Task: estimate the PBE0 result for orthorhombic SiS2 (Ibam).
Answer: calculated least direct gap 5.43 eV

Q: What does HSE06+D3 give for SnCs2P2Se6 (P21/c)?
A: The calculated least direct gap is 2.76 eV.
Measurements on SnCs2P2Se6 (P21/c) find a band gap of 2.06 eV (monoclinic).

Task: estimate the PBEsol result for cervantite (SbO2).
Answer: calculated least direct gap 2.09 eV
In experiments on SbO2 (Pna21), the band gap is 3.26 eV (powder, UV-vis absorption at room temperature).

Q: What does optB86b-vdW give for beta-CdTeO3?
A: The calculated least direct gap is 2.68 eV.

Task: estimate the HSEsol result for triclinic Mo2Ag2O7.
Answer: calculated least direct gap 3.17 eV
Experiment gives it a smallest direct gap of 2.71 eV (diffuse reflectance).

Task: estimate the r2SCAN result for zinc-blende AlSb.
Answer: calculated least direct gap 2.03 eV
In the lab, AlSb (F-43m) shows a smallest direct gap of 2.22 eV (zincblende, 298 K, electroreflectance).

Q: What does PBE0 give for perovskite ScGdO3?
A: The calculated least direct gap is 6.98 eV.

Task: estimate the MS2 result for beta-K2SO4.
Answer: calculated least direct gap 6.00 eV

Task: estimate the PBEsol-1/2 result for monoclinic WCaSr2O6 (r²SCAN-relaxed geometry).
Answer: calculated least direct gap 4.88 eV
Measurements on it find a band gap of 3.6 eV (powder, diffuse reflectance).

Task: estimate the PBEsol result for β-SeCl4.
Answer: calculated least direct gap 3.09 eV

Task: estimate the BLYP result for TlAsS2 (P21/c) (remark: it relaxed far from the starting structure).
Answer: calculated least direct gap 1.84 eV
As measured, it has a band gap of 1.8 eV (lorandite).

Task: estimate the HSE06+D3 result for cubic Gd2O3.
Answer: calculated least direct gap 5.27 eV
In experiments on Gd2O3 (C2/m), the optical gap is 5.1 eV (roughly, at an unstated temperature, by electron energy-loss spectroscopy, on a thinned polycrystal).

Q: What does G0W0@PBE give for CdK3B5O10 (P21/c) (r²SCAN-relaxed geometry)?
A: The calculated least direct gap is 6.87 eV.

Task: estimate the G0W0@r2SCAN result for InYBa2Se5 (Cmc21) (based on the r²SCAN-rVV10 crystal structure).
Answer: calculated least direct gap 2.56 eV
Experiment gives it a band gap of 2.31 eV (powder, diffuse reflectance).

Task: estimate the HSEsol result for CdI2-type VCl2.
Answer: calculated least direct gap 4.15 eV

Task: estimate the DD-r2SCANH result for α-Li3N (r²SCAN-relaxed geometry).
Answer: calculated least direct gap 2.83 eV

Q: What does an optimally tuned hybrid with spin-orbit coupling give for B1 BaS (based on the r²SCAN-rVV10 crystal structure)?
A: The calculated least direct gap is 3.98 eV.
Experimentally, BaS (Fm-3m) has a smallest direct gap of 3.94 eV (NaCl type, single crystal, 2 K, direct gap at X point).

Task: estimate the PBE0 result for Cr3Si (Pm-3n).
Answer: calculated least direct gap 1.02 eV

Q: What does r2SCANh give for FeKO2 (Pbca)?
A: The calculated least direct gap is 4.19 eV.

Task: estimate the MS2 result for fluorite-type SrF2.
Answer: calculated least direct gap 7.28 eV

Task: estimate the TASK result for orthorhombic PdS2 (Pbca) (on the r2SCAN+rVV10 structure).
Answer: calculated least direct gap 1.16 eV

Task: estimate the GLLB-SC result for corundum-type Ta2Mg4O9 (r²SCAN-relaxed geometry).
Answer: calculated least direct gap 7.21 eV

Q: What does B3LYP give for CuSr2O2Cl2 (I4/mmm)?
A: The calculated least direct gap is 3.36 eV.

Task: estimate the PBE+D3 result for Cs2CO3 (P21/c).
Answer: calculated least direct gap 3.44 eV